LiCeNS (space group P4/nmm) was studied in HSE06, where its theoretical bandgap energy equals 2.42 eV.
Within a learned potential, on a structure that the potential relaxed and DFT didn't, La5Mg2Be4Si6 (space group P-4m2) is found to have a V_MLIP (MLIP-relaxed geometry, not DFT-relaxed) of 20.35 Å³ per atom, a formation energy from a machine-learning potential on its own relaxed structure without DFT relaxation of -0.565 eV/atom and an energy relative to competing phases from a machine-learning potential, on a geometry optimized with the potential but not with DFT of 40 meV atom⁻¹.
PdSeO3 (space group P21/m) was studied in HSE06+D3, where its volume per atom equals 14.8 Å³ per atom. Experiment gives it a volume of 15.14 Å³/atom (193 K, diffraction).
Within r²SCAN, HoLu3 (space group P63/mmc) (no spin) is found to have a volume per atom of 29.8 Å³ per atom.